Computed values

HSE06 gives AlAu3SbP (P21/m) (remark: doubtful: it includes the strain energy of another functional's geometry) an E_form of 0.00 eV per atom. PBEsol gives Ti2TaC (P63/mmc) a D(E) averaged from about 0.2 eV below to about 0.2 eV above EF of 0.922 states/eV per atom. TM gives MgKAsO4 (I-4) a volume of 17.4 Å³/atom. MS0 gives NbFePb2O6 (Fm-3m) (lattice parameters set to Pb2AlNbO6 values) a calculated bandgap energy of 0.00 eV. As measured, unstrained PbFe0.5Nb0.5O3 (perovskite, Cm) has a band gap of 2.55 eV (powder, UV-Vis spectroscopy). MACE-MPA-0 (machine-learned potential) gives lead borophosphate (P3221) a volume of 12.4 Å³/atom. When it is measured, the volume is 11.55 Å³/atom (diffraction). LDA predicts that MoZr4N4 (I4/m) (+0.75% (001) biaxial strain) has a calculated bandgap energy of 0.00 eV. HSE06 gives baddeleyite-type TaNO (shear strain of +0.75% between the [001] and [010] directions) a calculated bandgap energy of 3.17 eV. Experimentally, unstrained TaNO (P21/c) has a band gap of 2.4 eV. MN12-SX gives phosphorus trioxide (P21/m) a calculated lowest direct band-gap energy E_dir of 5.035 eV. PBEsol predicts that RuPrBa2O6 (P4/mmm) has a D(E) averaged from about 0.2 eV below to about 0.2 eV above EF of 0.624 states/eV per atom, a spin polarization near the Fermi level of 13.40 % and a highest spin magnetic moment among all atomic sites of 1.170 μ_B. Experiment gives RuPrBa2O6 (P21/c) an ordered moment of 2.2 μB (powder, for Pr, 7 K, neutron diffraction). rVV10 gives C6H11AuCl2S3 (P212121) a CBM effective mass of 1.71 m_0. MS1 gives BaAg2MnSe4 (I222) a D(E) averaged from about 0.2 eV below to about 0.2 eV above EF of 0.329 states/eV per atom, a spin polarization near the Fermi level of 65.23 % and a highest spin magnetic moment among all atomic sites of 3.496 μ_B. LDA predicts that Ni7Nb (Fm-3m) (remark: doubtful) has a volume of 10.9 Å³/atom. r2SCAN+rVV10 predicts that SnGe3Se2Te2 (R3m) ([1-100] axis strained uniaxially by -0.75%) has a reciprocal of the direction-averaged inverse hole effective mass of 0.179 m_0, a strain energy of 0.314 meV per atom and a σ (uniaxial, tension positive) of -0.482 GPa. MACE-MPA-0 (machine-learned potential) predicts that Co3PtNb2 (R-3m) has a K0 of 230 GPa. r2SCAN predicts that GaAlCu2O4 (R-3m) has a volume of 10.4 Å³/atom. PET-OMat-S (machine-learned potential) predicts that Cd3Be2Se4Te (R3m) has an E_form of -0.49 eV per atom.